Calculated properties

In2Zn in Fm-3m, cubic | HISS (remark: doubtful) | electronic DOS in a window of about ±0.4 eV centered on the Fermi energy: 0.255 states/eV per atom
MnK2I5 in I4mm, tetragonal, neutral I-site vacancy (V_I) (1-fold site), 32-atom cell | GAM | total spin moment per cell: 17 μB | highest spin magnetic moment among all atomic sites: 4.251 μB
double perovskite OsCuSr2O6, (100) face, 5.3 Å film | HISS | theoretical E_gap: 1.94 eV
CrAu5 in Cmmm, neutral Cr-on-Au antisite (site 2 of 3), 24-atom cell | DFT (PBEsol) | mean outward NN displacement Δr around the defect: -0.012 angstrom | maximum host-atom displacement: 0.110 angstrom
Ir2HfSc in P4/mmm, tetragonal, (110) face, 4.4 Å film | hybrid DFT (HSE06) (remark: doubtful) | electronic DOS in a window of about ±0.2 eV centered on the Fermi energy: 0.520 states/eV per atom
In3Rh2La2 in C2/m, monoclinic, Ga on the In site (Ga_In) (next to 2 In, 6 La and 4 Rh), 8.33% Ga | DFT (r2SCAN) | electronic DOS in a window of about ±0.4 eV centered on the Fermi energy: 0.605 states/eV per atom
CoRhSr2Si2 in P-4m2, tetragonal, Pb on the Si site (Pb_Si), 12.5% Pb | DFT (r2SCAN) | electronic DOS in a window of about ±0.4 eV centered on the Fermi energy: 0.526 states/eV per atom
Rb2SSe2 in Cmc2_1, orthorhombic | hybrid DFT (HSE06) | theoretical E_gap: 1.99 eV
Ca2Ba2As2O in I4/mmm, tetragonal, Te on the As site (Te_As), 1 in 10 | DFT (r2SCAN) | energy of substitution: -0.21 eV
InNi2U2 in P4/mbm, tetragonal, (100) face, 3.7 Å film | BEEF-vdW | theoretical E_gap: 0.00 eV
Ru4Zn2SnGe in P4/mmm, Pb substituting for Sn, 1 in 4 | r2SCAN+rVV10+SOC (remark: doubtful: it includes the strain energy of another functional's geometry) | energy of substitution: 1.58 eV
Al2Cu2PtPd3 in Fmm2, orthorhombic | hybrid DFT (HSE06) | theoretical E_gap: 0.00 eV
Al4CoIr2La in R-3m, rhombohedral, neutral Al-site vacancy (V_Al) (4-fold site), 32-atom cell | DFT (PBEsol) | electronic DOS in a window of about ±0.4 eV centered on the Fermi energy: 0.526 states/eV per atom
Sn4Ir4Ti4LiNa3 in P-43m, cubic | DFT (r2SCAN) | strong-absorption onset (α = 10 μm⁻¹): 1.705 eV | reflectance at 589 nm: 58.46 % | n at 589 nm: 6.028 | 589 nm extinction coefficient: 2.941 | n at 193 nm: 1.828 | 193 nm extinction coefficient: 2.229
WTi in I4/mmm, tetragonal, Hf on the Ti site (Hf_Ti) (14-fold site), 1 in 16 | PET-MAD-S 1.6 (machine-learned potential) | energy of substitution: 0.34 eV
Zn2Ru2YC in P4/mmm, tetragonal, neutral H interstitial defect (H_i), 24-atom cell, from the pure elements | DFT (LDA) (remark: doubtful: it includes the strain energy of another functional's geometry) | defect formation enthalpy ΔHf: -0.34 eV
AgIr2Mg6 in P-3m1, trigonal, (11-20) face, 6.8 Å film | DFT (PBEsol) | electronic DOS in a window of about ±0.2 eV centered on the Fermi energy: 0.478 states/eV per atom
Cu2SrSiS4 in I-42m, tetragonal | r2SCAN+SOC (remark: doubtful: it includes the strain energy of another functional's geometry) | ΔEf: -1.05 eV atom⁻¹
Al3Ni7 in C2/m, monoclinic, neutral Al-on-Ni antisite (Al_Ni) (site 2 of 4), 30-atom cell, Ni-rich | TM (remark: doubtful: it includes the strain energy of another functional's geometry) | defect formation enthalpy ΔHf: 1.56 eV
AuNiPd2 in R-3m, rhombohedral, (11-20) face, 9.6 Å film | DFT (PBEsol) (remark: doubtful) | spin polarisation near the Fermi level: -71.01 %
MnCu3Al4 in P4/mmm, (110) surface, 4.1 Å film | HISS | electronic DOS in a window of about ±0.2 eV centered on the Fermi energy: 0.221 states/eV per atom | highest spin magnetic moment among all atomic sites: 4.420 μB
MnIr3Al2 in P-3m1, (10-10) surface, 14.7 Å film | optB88-vdW | magnetic moment: 0.64 Bohr magnetons per atom
SrAg6Sn2 in P4/mmm | DFT (PBEsol) | electronic DOS in a window of about ±0.4 eV centered on the Fermi energy: 0.304 states/eV per atom
NiBi3 in Pnma, (010) surface, 6.1 Å film | DFT (LDA) (remark: doubtful) | electronic DOS in a window of about ±0.2 eV centered on the Fermi energy: 0.475 states/eV per atom
AlCr2VB4 in Pmmm, orthorhombic, W on the vanadium site (W_V), 1 in 4 | DFT (r2SCAN) | electronic DOS in a window of about ±0.4 eV centered on the Fermi energy: 0.355 states/eV per atom
AlNiIrY2 in Imm2, orthorhombic | DFT (PBEsol) | mean atomic volume: 19.0 Å³ per atom
YAgSSe in P21, (001) surface, 13.0 Å film | hybrid DFT (HSE06) | ionization potential: 6.59 eV
Co2Pt in I4/mmm, (110) surface, 3.7 Å film | PBEsol+SOC | electronic DOS in a window of about ±0.2 eV centered on the Fermi energy: 1.372 states/eV per atom | highest spin magnetic moment among all atomic sites: 1.904 μB | maximum absolute m_orb over all atomic sites: 0.118 μB
alpha-SnS, Se on the S site (Se_S), 1 in 16 | r2SCANh | theoretical largest gap near EF: 1.538 eV | theoretical gap between the highest occupied and lowest unoccupied levels: 1.538 eV; vs experiment: undoped SnS (orthorhombic (GeS-type, Pnma)): band gap 1.16 eV (single crystal, 20 K, x-polarised optical absorption)
YZrCo2 in P4/mmm, Ca substituting for Y, 1 in 8 | DFT (PBEsol) | electronic DOS in a window of about ±0.4 eV centered on the Fermi energy: 0.776 states/eV per atom | spin polarisation near the Fermi level: -3.75 % | total spin moment per cell: 6.441 μB | highest spin magnetic moment among all atomic sites: 0.601 μB
Al6Cu3Ir in P3m1, trigonal, (11-20) face, 8.3 Å film | DFT (LDA) | electronic DOS in a window of about ±0.2 eV centered on the Fermi energy: 0.264 states/eV per atom
GaIn2B7N10 in P1, triclinic | hybrid DFT (HSE06) | theoretical E_gap: 3.70 eV